{"compound": "rhombohedral strontium nitride chloride", "space_group": "R-3m", "system": "In_{Sr}, 1/14 substitution", "method": "PBEsol", "remark": "doubtful: it includes the strain energy of another functional's geometry", "substitution energy [eV]": 2.02}
{"compound": "fluorite-type CoSi2", "space_group": "Fm-3m", "system": "Cu substituting for Co, 1 in 8", "method": "PBE", "substitution energy [eV]": 1.41}
{"compound": "tetragonal CuRh2Se4 (copper rhodium selenide)", "space_group": "I4_1/amd", "system": "Rh_{Se}^0, vs. pure elements, 28 atoms/cell", "method": "PET-OMat-S (machine-learned potential)", "formation enthalpy [eV]": 2.90}
{"compound": "Al2GaAs3", "space_group": "Imm2", "method": "PBE", "formation enthalpy [eV/atom]": -0.44}
{"compound": "monoclinic Bi3SbTe6", "space_group": "Cm", "system": "2D slab, thickness 1 layer", "method": "r2SCAN+D3(BJ)", "VBM depth below vacuum [eV]": 5.41}
{"compound": "monoclinic TiMoSi2 (titanium molybdenum silicide)", "space_group": "P2_1/m", "method": "PET-OMat-S (machine-learned potential)", "remark": "doubtful: it relaxed to a cell whose proportions differ from the given one's by over 8%", "compression modulus [GPa]": 177}
{"compound": "tetragonal NaAlGe (sodium aluminum germanide)", "space_group": "P4/nmm", "method": "RPBE", "calculated energy gap [eV]": 0.00}
{"compound": "WP2", "space_group": "Cmc21", "system": "(010) surface, 16.8 Å film", "method": "rev-vdW-DF2", "electron work function [eV]": 5.10}
{"compound": "trigonal In3GaSe4 (indium gallium selenide)", "space_group": "P3m1", "system": "v_{In}^0 (site 3 of 3), vs. pure elements, 32 atoms/cell", "method": "MACE-MPA-0+D3(BJ) (machine-learned potential)", "formation enthalpy [eV]": 2.17}
{"compound": "orthorhombic TiMo3S4Se4", "space_group": "Pmm2", "system": "v_{Se}^0 (next to 1 Mo and 2 Ti), supercell of 24 atoms", "method": "rev-vdW-DF2", "DOS within ~0.4 eV of EF [states/eV per atom]": 0.225}
{"compound": "tetragonal Ga4AlPAs4", "space_group": "I-4m2", "method": "PBEsol", "min. optical phonon freq. at Γ (imag. as negative) [cm⁻¹]": 60.73}
{"compound": "monoclinic GeSiN2O", "space_group": "P2_1", "system": "(100) facet, thickness t = 14.4 Å", "method": "LDA", "electron affinity (EA) [eV]": 4.18}
{"compound": "monoclinic intermetallic Be3Ti", "space_group": "C2/m", "system": "v_{Be}^0 (site 2 of 3), Be-rich limit, 36-atom supercell", "method": "PET-OMat-S (machine-learned potential)", "formation enthalpy [eV]": 1.50}
{"compound": "SrIn2P2", "space_group": "P63/mmc", "system": "Ba substituting for Sr, 1 in 6", "method": "PBE", "substitution energy [eV]": 0.18}
{"compound": "rhombohedral InGaSc2O6 (indium gallium scandium oxide)", "space_group": "R3", "method": "MACE-MPA-0 (machine-learned potential)", "elastic stiffness coefficient c44 [GPa]": 66.60, "frequency of the highest optical mode at Γ in the computed cell [cm⁻¹]": 612.4, "Voigt-Reuss-Hill Poisson ratio ν_VRH": 0.309, "vL (polycrystal) [km s⁻¹]": 7.006, "vt (polycrystal) [km s⁻¹]": 3.684, "Debye temperature from elastic constants [K]": 539.1}
{"compound": "NbWS4", "space_group": "Pm", "system": "sheet, 1 layer", "method": "PBE", "DOS within ~0.2 eV of EF [states/eV per atom]": 0.356}
{"compound": "gallium(II) selenide", "system": "Pb_{Ga} in a sheet, in-plane εxx = εyy = +2%, 1/18 substitution", "method": "PBEsol", "lattice constant a [angstrom]": 3.827, "out-of-plane distance between the outermost atoms [angstrom]": 5.033, "mean dopant-site bond length (CN = 4) [angstrom]": 2.779, "relative change in area per atom [%]": 0.000}
{"compound": "triclinic Hf3ZrS7Se", "space_group": "P1", "system": "Y_{Hf} (site 2 of 3), 1/6 substitution", "method": "PBE+D3(BJ)", "substitution energy [eV]": 0.34}
{"compound": "orthorhombic InGaAl2As2Sb2", "space_group": "Fmm2", "method": "PBE", "excess enthalpy over a mechanical mixture of Pmm2 GaAlAsSb and Pmm2 InAlAsSb [meV/atom]": -0.431}
{"compound": "VMnP", "space_group": "P4/nmm", "system": "(100) surface, 8.7 Å film", "method": "PBE", "remark": "doubtful", "surface energy per unit area [J/m^2]": 2.08}
{"compound": "rock-salt yttrium monosulfide", "space_group": "Fm-3m", "system": "(001) facet, thickness t = 5.5 Å", "method": "LDA", "DOS within ~0.2 eV of EF [states/eV per atom]": 0.392}
{"compound": "trigonal MoWSe4 (molybdenum tungsten selenide)", "space_group": "P-3m1", "system": "Sb_{Se} (site 2 of 4), 1/24 substitution", "method": "PBE+D3(BJ)", "calculated widest DOS gap near the Fermi level EF [eV]": 0.582, "calculated HOMO-LUMO gap [eV]": 0.000, "lab value": "Mo0.5W0.5Se2 (monolayer, P63/mmc): optical gap 1.63 eV (monolayer, 12 K, photoluminescence)"}
{"compound": "AlCu", "space_group": "P4/mmm", "system": "(101) surface, 10.7 Å film", "method": "PW91", "DOS within ~0.2 eV of EF [states/eV per atom]": 0.240}
{"compound": "Ti3Co2NiSi3", "space_group": "Amm2", "system": "(110) surface, 5.2 Å film", "method": "PBE", "remark": "doubtful: it includes the strain energy of another functional's geometry", "surface energy per unit area [J/m^2]": 2.56}
{"compound": "rhombohedral AlBAs2", "space_group": "R3m", "system": "(11-20) facet, thickness t = 13.0 Å", "method": "PBE", "VBM depth below vacuum [eV]": 4.76}
{"compound": "monoclinic GeSn2N4", "space_group": "P2_1/m", "system": "(010) facet, thickness t = 5.0 Å", "method": "PBEsol", "calculated energy gap [eV]": 0.00}
{"compound": "diamond cubic silicon", "space_group": "Fd-3m", "method": "PBE", "atomic volume [Å³/atom]": 20.5, "lab value": "volume 20.02 Å³/atom (298 K, diffraction)"}
{"compound": "monoclinic YSc4Al2InN8", "space_group": "Pm", "method": "PBEsol", "ρ [g/cm3]": 5.141, "mean nearest-neighbour distance [angstrom]": 2.159, "lattice constant a [angstrom]": 5.480, "cell parameter along the b axis [angstrom]": 3.148, "lattice constant c [angstrom]": 10.43, "lattice parameter β (conventional cell) [deg]": 99.31}
{"compound": "Au", "space_group": "Fm-3m", "method": "LDA", "DOS within ~0.4 eV of EF [states/eV per atom]": 0.315}
{"compound": "tetragonal hafnia", "space_group": "P4_2/nmc", "system": "(100) facet, thickness t = 7.1 Å", "method": "MS2", "electron affinity (EA) [eV]": 1.95, "lab value": "HfO2 (phase not stated): electron affinity 2.7 eV"}
{"compound": "orthorhombic CdMnZnTe3 (cadmium manganese zinc telluride)", "space_group": "Imm2", "system": "(010) facet, thickness t = 8.8 Å", "method": "PET-OMat-S (machine-learned potential)", "surface energy per unit area [J/m^2]": 0.24}
{"compound": "Sn3Si5Ge8", "space_group": "P1", "system": "neutral Sn vacancy (site 2 of 3), 32-atom cell, from the pure elements", "method": "PET-OMat-S (machine-learned potential)", "formation enthalpy [eV]": 2.36}